First-principles data

When InBi3Te3 (indium bismuth telluride) in R3m (+1% (0001) biaxial strain) is calculated with optB88-vdW, the mean atomic volume is 35 Å³/atom.
When Y2AuP3 (yttrium gold phosphide) in P-6m2 is calculated with PET-OMAD-S (machine-learned potential), the mean atomic volume is 21 Å³/atom.
When MgCdCu4Si2Se8 in Pm (-1% biaxial strain in the (001) plane) is calculated with GGA-PBEsol, the mean atomic volume is 22 Å³/atom.
We ran PET-OMat-S (machine-learned potential) on NbVCN in R3m and found that its mean atomic volume is 10 Å³/atom.
We ran GGA-PBEsol on Hf3N2 (hafnium nitride) in R3m (+0.8% (10-10) biaxial strain) and found that its mean atomic volume is 14 Å³/atom.
We ran SevenNet-l3i5 (machine-learned potential) on Ag2Cu2Al3 intermetallic in I4mm (remark: doubtful: it relaxed to a cell whose proportions differ from the given one's by over 8%) and found that its mean atomic volume is 15 Å³/atom.
When Ge6SeTe5 in Cm (-1% (001) biaxial strain) is calculated with GGA-PBEsol, the mean atomic volume is 25 Å³/atom.
We ran PET-OMAD-S+D3(BJ) (machine-learned potential) on HfSSe in P3m1 (-1% (0001) biaxial strain) and found that its mean atomic volume is 21 Å³/atom.
We ran GGA-PBEsol on Zn2STe in P3m1 (-1.5% (11-20) biaxial strain) and found that its mean atomic volume is 23 Å³/atom.
We ran PET-OMAD-S (machine-learned potential) on Ca3BaS (calcium barium sulfide) in Pm-3m and found that its mean atomic volume is 37 Å³/atom.
When Si2GeO6 in C222 is calculated with PBE+U, the mean atomic volume is 15 Å³/atom.
When Co3NiSi8 (cobalt nickel silicide) in C2/m (-1% (001) biaxial strain) is calculated with MACE-MPA-0 (machine-learned potential), the mean atomic volume is 13 Å³/atom.
We ran PET-OMat-S (machine-learned potential) on Al4PAs3 in P-43m (+1% uniaxial strain along [001]) and found that its mean atomic volume is 23 Å³/atom.
When EuIr2B2 (europium iridium boride) in Fddd is calculated with PBE+U, the mean atomic volume is 15 Å³/atom. In the lab, it shows a volume of 14.99 Å³/atom (diffraction).
We ran PET-OMat-S+D3(BJ) (machine-learned potential) on InAlN2 (indium aluminum nitride) in P3m1 and found that its mean atomic volume is 13 Å³/atom.
When RuCoSi2 (ruthenium cobalt silicide) in P4/mmm is calculated with GGA-PBEsol, the mean atomic volume is 11 Å³/atom.